{"formula": "Zr2RuPt3Si4", "sg": "P-4m2, tetragonal", "case": "external pressure of 20 GPa", "xc": "MS-PBEl", "volume [A^3/atom]": 14.6}
{"formula": "TiCo6Ge6", "sg": "P6/mmm, hexagonal", "xc": "r²SCAN", "volume [A^3/atom]": 12.6}
{"formula": "EuPd5", "sg": "P6/mmm, hexagonal", "xc": "PET-OMat-S (machine-learned potential)", "volume [A^3/atom]": 18.7}
{"formula": "MoPO5", "sg": "C2/c, monoclinic", "case": "external pressure of 6 GPa", "expt.": "MoPO5 (Cc) at ambient pressure: volume 12.23 Å³/atom (300 K, diffraction)", "xc": "N12", "volume [A^3/atom]": 11.3}